First-principles data

- MgZrO₃ (space group Pnma): PBEsol calculated VBM–CBM gap 4.03 eV
- ThCr2Si2-type BaRu₂As₂: PBEsol calculated VBM–CBM gap 0.00 eV [experiment: band gap = 0 eV (a metal, no gap)]
- Y6In3O2 (space group I4/mmm), (101) surface, 13.7 Å film: PBEsol calculated VBM–CBM gap 0.00 eV
- HfTaNb (1 0 0) surface (space group I4mm), 8.4-Å-thick slab: r2SCAN+SOC calculated VBM–CBM gap 0.00 eV
- RbSnInCl₆ (11-20) surface (space group P312), 10.6-Å-thick slab: HSE06 calculated VBM–CBM gap 4.16 eV
- CsGaBiH (space group P3m1): HSE06 calculated VBM–CBM gap 0.31 eV
- Au₂Ag₃ (10-11) surface (space group R-3m), 9.9-Å-thick slab: PBEsol calculated VBM–CBM gap 0.00 eV
- In4AlP4As (space group I-4m2), (100) surface, 6.2 Å film: HSE03 calculated VBM–CBM gap 0.73 eV
- Mg₃Zr₄ (0001) surface (space group P6₃/m), 12.4-Å-thick slab: rev-vdW-DF2 calculated VBM–CBM gap 0.00 eV
- RuWPt₄Al₈ (space group C2/m): OFR2 calculated VBM–CBM gap 0.00 eV
- TiPdP, (001) film, about 11 Å thick (on the ordered crystal's own axes): r2SCAN calculated VBM–CBM gap 0.00 eV
- TiAl (0 0 1) surface (space group I4₁/amd), 10.9-Å-thick slab: MS-B86bl calculated VBM–CBM gap 0.00 eV [experiment: bulk TiAl (phase not stated): band gap = 0 eV (metallic, no gap)]
- NbW2Mo4 (space group I4mm): HSE06 calculated VBM–CBM gap 0.00 eV
- Sr4Te3Se5 (space group P1): r2SCAN+D3(BJ) calculated VBM–CBM gap 0.54 eV
- AgHg₂InS₄ (space group Cm): HSE06 calculated VBM–CBM gap 0.68 eV
- PdSnF6 (space group R-3m): HSE06 calculated VBM–CBM gap 2.69 eV
- IrPt2AgO6 (space group R3): HISS+SOC calculated VBM–CBM gap 1.43 eV
- HfTa2C2 (space group Immm), (010) surface, 8.6 Å film: r2SCAN+D3(BJ)+SOC calculated VBM–CBM gap 0.00 eV
- ordered Cd₀.₅Zn₀.₅O (1 0 0) surface (space group Pna2₁), 8.8-Å-thick slab: r2SCAN calculated VBM–CBM gap 0.84 eV
- MgHfSn2 (space group R-3m), (10-10) surface, 5.7 Å film: PBEsol calculated VBM–CBM gap 0.00 eV
- Sc₅S₂ (0 0 1) surface (space group C2/c), 6.2-Å-thick slab: HSE12s calculated VBM–CBM gap 0.00 eV
- ordered Cs₀.₅K₀.₅MgSb₀.₅As₀.₅ (space group Imm2): HSE06 calculated VBM–CBM gap 1.65 eV
- zircon GdVO₄ (1 0 0) surface, 3.6-Å-thick slab: HSE12s calculated VBM–CBM gap 5.10 eV
- Ni5AlAs (space group P4/mmm): HSE06 calculated VBM–CBM gap 0.00 eV